First-principles data

Formula & Symmetry & System & lab value & Method & Remark & Result \\
\hline
In2HfSiO7 & Cm, #8 & - & - & vdW-DF2 & - & electron effective mass 0.40 m₀ \\
Ba2CaB2O6 & C2/m, #12 & (100) surface, 8.4 Å thick film & - & GGA-PBEsol & - & surface energy per unit area 0.86 J m-2 \\
GaP & - & - & band gap = 2.3 eV (zinc-blende, indirect) & HSE06@PBE & - & calculated E_gap 2.30 eV \\
Cd2HgSeTe2 & P3m1, #156 & (11-20) surface, 6.8 Å thick film & - & GGA-PBEsol & - & electron affinity χ 4.06 eV \\
Pb2SiGeO8 & Pm & - & - & AM05 & - & electron effective mass 0.77 m₀ \\
α-ZrSi & Pnma & (001) surface, 7.9 Å film & - & DFT-LDA & - & density of states within about 0.2 eV of the Fermi energy 0.868 states/eV per atom \\
Ti3CN2 & P-3m1 & neutral N-on-C antisite, 24-atom cell & - & GGA-PBE & - & mean outward NN displacement Δr around the defect 0.008 Å; largest displacement magnitude among host-lattice atoms 0.014 Å \\
Ge3SSeTe & Cm, #8 & phosphorus dopant on a selenium site, substitution level 1/4 & - & SevenNet-l3i5 (machine-learned potential) & - & substitution energy 0.76 eV \\
GeSi3 & C2, #5 & antimony dopant on a germanium site, with 12.5% antimony & - & GGA-PBE & - & density of states within about 0.4 eV of the Fermi energy 0.192 states/eV per atom \\
polar orthorhombic ZrO2 & - & neutral zirconium vacancy defect, 24-atom supercell, O-rich conditions & - & GGA-PBEsol & doubtful & defect formation enthalpy ΔHf 5.70 eV \\
MgHgZnTe3 & P3m1 & (11-20) surface, 4.5 Å film & - & HSE06 hybrid DFT & - & calculated smallest valence-to-conduction band gap at the same k-point 2.821 eV \\
In16Se11S & Pm, #6 & - & - & GGA-PBE & doubtful: it includes the strain energy of another functional's geometry & mixing energy relative to In4Se3 and In4S3 in the Pnnm structure 0.121 meV per atom \\
CaRh2 & Fd-3m, #227 & neutral rhodium antisite on the calcium site, 24-atom supercell, Ca-rich conditions & - & GGA-PBEsol & doubtful: it includes the strain energy of another functional's geometry & defect formation enthalpy ΔHf 3.33 eV \\
Ba2ZrSnO6 & P4/mmm, #123 & - & BaZr0.5Sn0.5O3 (alloy, Pm-3m): band gap = 4.2 eV (UV-vis diffuse reflectance at room temperature) & HSE06 hybrid DFT & - & calculated E_gap 3.49 eV \\
VNbO4 & I41md, #109 & (110) surface, 7.0 Å thick film & - & HSE06 hybrid DFT & doubtful: this k-mesh is coarse for a metal & IP 6.74 eV \\
HfZrTiSe6 & P312, #149 & 2D sheet, 1L & - & vdW-DF-cx & doubtful: it includes the strain energy of another functional's geometry & E_form -1.24 eV atom⁻¹ \\
Si2SnGe & Cm, #8 & - & - & GGA-PBEsol & - & E_form 0.10 eV atom⁻¹ \\
Y4Ti3SnO14 & R-3m & - & - & r2SCAN meta-GGA & doubtful & hole eff. mass (directional harmonic avg.) 1.142 m₀ \\
HfTiN & Cmmm, #65 & lead dopant on a hafnium site, with 12.5% lead & - & GGA-PBEsol & - & density of states within about 0.4 eV of the Fermi energy 0.524 states/eV per atom \\
InGaS2 & P63mc & sheet, 1 layer & - & HSE06+D3(BJ) & doubtful & electron affinity χ 4.10 eV \\
CsRbO2 & Imm2, #44 & (100) surface, 10.5 Å thick film & - & r2SCAN meta-GGA & - & calculated smallest valence-to-conduction band gap at the same k-point 1.396 eV \\
Ni4AgZn5 & P4/mmm, #123 & - & - & GGA-PBE & - & lattice parameter along the a axis 2.747 Å; lattice parameter c 17.13 Å \\
Al2PbGeI2 & P3m1 & sheet, 1 layer & - & PBE+D3(BJ) & - & cleavage energy 0.32 J m-2 \\
TaW & Cmmm & - & - & DFT-LDA & - & mean atomic volume 16.1 A^3/atom \\